{"formula": "Ta2Ir5RuGe4 (tantalum iridium ruthenium germanide)", "sg": "I4/mmm", "xc": "mBEEF", "density of states within about 0.4 eV of the Fermi level [states/eV per atom]": 0.414}
{"formula": "Mo-Ru-Co-Ni compound Mo4Ru6CoNi", "sg": "Cm", "xc": "BEEF-vdW", "density of states within about 0.4 eV of the Fermi level [states/eV per atom]": 1.065}
{"formula": "Sc3As2Bi", "sg": "P63/mmc", "case": "in the Sc3P2Bi lattice", "xc": "TASK", "density of states within about 0.4 eV of the Fermi level [states/eV per atom]": 0.265}
{"formula": "Y-Au-Al-Ga compound Y6Au4AlGa", "sg": "Fmmm", "xc": "HISS", "density of states within about 0.4 eV of the Fermi level [states/eV per atom]": 0.392}
{"formula": "AlMo", "sg": "C2/m", "xc": "SCAN+rVV10", "density of states within about 0.4 eV of the Fermi level [states/eV per atom]": 0.559}
{"formula": "TaCoSi (tantalum cobalt silicide)", "sg": "P42/mmc", "xc": "r2SCAN", "density of states within about 0.4 eV of the Fermi level [states/eV per atom]": 0.626, "energy relative to the F-43m order [meV/atom]": 421.8}
{"formula": "URh2Ge2 (uranium rhodium germanide)", "sg": "I4/mmm", "case": "+0.8% axial strain in the [100] direction", "xc": "HSE12s", "density of states within about 0.4 eV of the Fermi level [states/eV per atom]": 0.352, "largest spin moment on one atom [μB]": 2.107}
{"formula": "Mn3NP", "sg": "Cmcm", "case": "spin-restricted", "xc": "LDA", "density of states within about 0.4 eV of the Fermi level [states/eV per atom]": 1.402}
{"formula": "Rh-Cu-Ni-Al compound Rh4CuNiAl6", "sg": "C2/m", "xc": "vdW-DF-cx", "density of states within about 0.4 eV of the Fermi level [states/eV per atom]": 0.401}
{"formula": "Ir-In compound IrIn2", "sg": "Fddd", "case": "-2.25% uniaxial deformation along [100], cell otherwise fixed", "xc": "HSE06", "density of states within about 0.4 eV of the Fermi level [states/eV per atom]": 0.388, "energy relative to the unstrained cell [meV/atom]": 6.711, "uniaxial stress, positive in tension [GPa]": -4.883}
{"formula": "HfNbCS", "sg": "P-6m2", "xc": "HSE06", "density of states within about 0.4 eV of the Fermi level [states/eV per atom]": 0.261}
{"formula": "SrCu2O3 (strontium copper oxide)", "sg": "Pmmn", "xc": "PBEsol", "density of states within about 0.4 eV of the Fermi level [states/eV per atom]": 0.303}
{"formula": "Hf12Te3S", "sg": "P1", "case": "biaxial ε_∥ = +3.6%, (001) plane", "xc": "OFR2", "density of states within about 0.4 eV of the Fermi level [states/eV per atom]": 0.686}
{"formula": "Zr2Ti5C3N4", "sg": "R3m", "case": "+2.4% biaxial strain in the (0001) plane, other dimensions held", "xc": "PBEsol", "density of states within about 0.4 eV of the Fermi level [states/eV per atom]": 0.330, "energy relative to the unstrained cell [meV/atom]": 22.24, "mean in-plane stress, positive in tension [GPa]": 13.89}
{"formula": "L10 CoPt", "sg": "P4/mmm", "case": "spins parallel", "measured": "CoPt (P4/mmm): ordered moment = 1.7 μB (for Co, on a powder)", "xc": "PBEsol", "density of states within about 0.4 eV of the Fermi level [states/eV per atom]": 1.193, "spin polarisation near the Fermi level [%]": -53.03, "largest spin moment on one atom [μB]": 1.810}
{"formula": "TiPtGe (titanium platinum germanide)", "sg": "P-43m", "xc": "M11-L", "density of states within about 0.4 eV of the Fermi level [states/eV per atom]": 0.543}